DFT results

- rhombohedral La2FeAlO6 (11-20) [No. 148], slab thickness = 5.5 Å: PBE (remark: not the ground state) calculated band-gap energy 0.44 eV
- monoclinic HfS3 [No. 11], two-dimensional (2D) nanosheet, 2-layer: PBE0@PBE calculated band-gap energy 2.73 eV [experiment: bulk HfS3 (monoclinic P2_1/m, P21/m): band gap 2.45 eV (single crystal, UV-VIS absorption)]